[r2SCAN+rVV10] PtV5 (Cmmm): volume = 13.3 Å³/atom
[LDA] AgZnZr (P4/nmm): formation energy = -0.13 eV/atom
[LDA] Zn2CdTe3 (P3m1): computed band gap = 0.56 eV
[LDA] 2H-tungsten diselenide: volume = 19.5 Å³/atom; vs measured: volume = 20.26 Å³/atom (diffraction)
[PBEsol] vacancy-ordered double perovskite rubidium hexachlorotitanate: formation energy = -1.88 eV/atom; vs measured: formation enthalpy = -1767 kJ/mol
[HISS] PdMoZr2 (P4/mmm), lattice fixed to that of Ti2MoPd (remark: without LO-TO splitting): highest zone-center phonon frequency = 293 cm-1
[HSE06] MgBaB2O5 (C2), +0.5% (100) biaxial strain: longest distance from Ba to its first shell of neighbours = 3.099 Å, strain normal to the (100) plane = -0.376 %
[r2SCAN+rVV10] PtRh2Ru (I-4m2), +1% uniaxial strain parallel to [001]: density of states within about 0.2 eV of the Fermi level = 1.157 states/eV per atom, mean Fermi velocity = 4.648 10⁵ m/s, energy relative to the unstrained cell = 1.342 meV/atom, uniaxial stress, positive in tension = 3.311 GPa
[r2SCAN+rVV10] CoNiGe2Si2 (R-3m): density of states within about 0.2 eV of the Fermi level = 0.179 states/eV per atom
[r2SCAN+rVV10] BiIn2SbS2 (Cm), -3% strain along the [010] axis, no transverse cell relaxation: computed band gap = 0.99 eV
[r2SCAN+D3(BJ)+SOC] Hf3TaC (Pm-3m): volume = 17.9 Å³/atom
[r2SCAN] SnAuLa (P63mc), -1% (0001) biaxial strain: lattice constant a = 4.713 Å, lattice constant c = 8.199 Å, density = 9.572 g/cm³, mean distance to the nearest neighbour = 2.920 Å, shortest distance from Sn to its first shell of neighbours = 2.772 Å, longest distance from Sn to its first shell of neighbours = 2.772 Å; vs measured: unstrained SnAuLa (LiGaGe-type hexagonal, P63mc): a = 4.738, c = 7.863 Å (single crystal, 296 K, single-crystal XRD)
[r2SCAN] Cs2NaTaSe4 (I-42m): hole mass (harmonic mean over directions) = 1.378 m_e
[PET-OMAD-S (machine-learned potential)] CdBe4S5 (I-4m2): formation energy = -0.97 eV/atom
[PBEsol] BiMg2Ca4AsSb2 (Pm): bulk modulus = 39 GPa
[GFN1-xTB (tight binding)] SnGe4Si (Imm2): elastic Debye temperature = 277.5 K
[PBEsol] AgNbHf (P4/nmm): bulk modulus = 146 GPa
[r2SCAN+D3(BJ)-ATM] ordered Ba0.25Sr0.5Ca0.25Se (P2/m): formation energy = -2.36 eV/atom
[PBEsol] Ca2BaI6 (P-31m): volume = 44.0 Å³/atom
[LDA] Y2S2Te (P-3m1): volume = 25.0 Å³/atom
[vdW-DF3-opt2] Ti4C2PSe (P-6m2): computed band gap = 0.00 eV
[rev-vdW-DF2] PdNb2 (P4/nmm): computed band gap = 0.00 eV
[mTASK] CdPt2YCa (C2): density of states within about 0.4 eV of the Fermi level = 0.392 states/eV per atom
[CAM-B3LYP] cuprous nitride (Pm-3m), +3% uniaxial strain parallel to [111]: volume = 14.2 Å³/atom; vs measured: unstrained Cu3N (Pm-3m): volume = 13.87 Å³/atom (diffraction)
[rVV10] titanium nitride iodide (P4/nmm): density = 5.200 g/cm³, mean distance to the nearest neighbour = 2.437 Å, lattice constant a = 3.644 Å, lattice constant c = 9.081 Å, mean distance from the Ti site to its 4 nearest neighbours = 2.024 Å
[SevenNet-l3i5+D3(BJ) (machine-learned potential)] Ga4In2PAs5 (Pmm2), -2.4% uniaxial strain parallel to [001]: volume = 24.0 Å³/atom
[PBEsol] CaNa2GeCl6 (R3), at a pressure of 1 GPa: computed smallest direct gap = 4.002 eV
[DD-r2SCANH] MgSe (P42/mnm): computed smallest direct gap = 4.488 eV; vs measured: MgSe (zinc blende, F-43m): band gap = 4.05 eV (300 K)
[HSE06] YAsTe (P4/nmm): density of states within about 0.2 eV of the Fermi level = 0.259 states/eV per atom
[optB88-vdW] GaTiB (P-6m2), +1% (0001) biaxial strain (remark: without LO-TO splitting): highest zone-center phonon frequency = 589 cm-1
[PET-OMat-S (machine-learned potential)] AuNa3Se2 (R-3c): formation energy = -0.90 eV/atom
[r2SCAN] calcium peroxide (Cmcm), -1.5% (001) biaxial strain: energy relative to the unstrained cell = 4.132 meV/atom, mean in-plane stress, positive in tension = -2.820 GPa